First-principles data

Pb3SeTe2 (Immm, orthorhombic) | r2SCAN meta-GGA | average volume per atom 33 Å³/atom
Y2OS2 (P21/c) | r2SCAN meta-GGA | average volume per atom 19 Å³/atom [experiment: volume = 19.20 Å³/atom (293 K, diffraction)]
YRu2GeSi (I4mm, tetragonal) | r2SCAN meta-GGA | average volume per atom 17 Å³/atom
Eu2CuAu3Ge4 (C222) | GGA-PBEsol | average volume per atom 19 Å³/atom
TiNb2Ga3 (P2/m, monoclinic) | GGA-PBEsol | average volume per atom 16 Å³/atom
Cd2Zn6SeSTe6 (Cm, monoclinic) | Stillinger-Weber (force field) | average volume per atom 28 Å³/atom
Mg4RuRhIrAu (P2/m, monoclinic) | GGA-PBEsol | average volume per atom 15 Å³/atom
La2ScGe2 (P4/mbm) | PET-OMat-S (machine-learned potential) | average volume per atom 26 Å³/atom
Pd4CuNiIn6 (I4/mmm, tetragonal) | r2SCAN meta-GGA | average volume per atom 17 Å³/atom
Mo2TaNb3Al2C6 (Pm, monoclinic) | GGA-PBEsol | average volume per atom 11 Å³/atom
LaAlO3 (lanthanum aluminium oxide) (C2/c, monoclinic) | GGA-PBEsol | average volume per atom 14 Å³/atom [experiment: LaAlO3 (Pm-3m): volume = 11.11 Å³/atom (diffraction)]
RbLiSnCl6 (P312) | AM05 | average volume per atom 31 Å³/atom
FePdNi3 (P-1, triclinic) | GGA-PBEsol | average volume per atom 12 Å³/atom
Cs2InBr5 (P4/mmm, tetragonal) | GGA-PBEsol | average volume per atom 40 Å³/atom
Cd5STe3Se (Pm, monoclinic) | r2SCAN meta-GGA | average volume per atom 32 Å³/atom
HgSe (mercury(II) selenide) (Pnma, orthorhombic) | rVV10 | average volume per atom 29 Å³/atom [experiment: HgSe (F-43m): volume = 28.07 Å³/atom (diffraction)]
Rh4CuAl5 (P4/mmm, tetragonal) | GGA-PBEsol | average volume per atom 13 Å³/atom
TaV3O10 (P1, triclinic) | GGA-PBEsol | average volume per atom 11 Å³/atom
B2 PtAl | DFT-LDA | average volume per atom 14 Å³/atom
HfZr2Ru3Ge2Si (Amm2, orthorhombic) | HSE06 hybrid DFT | average volume per atom 16 Å³/atom
Sc4Ge2O (I4/mmm) | MACE-MPA-0 (machine-learned potential) | average volume per atom 18 Å³/atom
AlSiS3 (P-31m, trigonal) | r²SCAN+D3(BJ) | average volume per atom 19 Å³/atom
CoNi3Cu3 (Cm, monoclinic) | GGA-PBEsol | average volume per atom 11 Å³/atom
Pd4S (P-421c) | rev-vdW-DF2 | average volume per atom 15 Å³/atom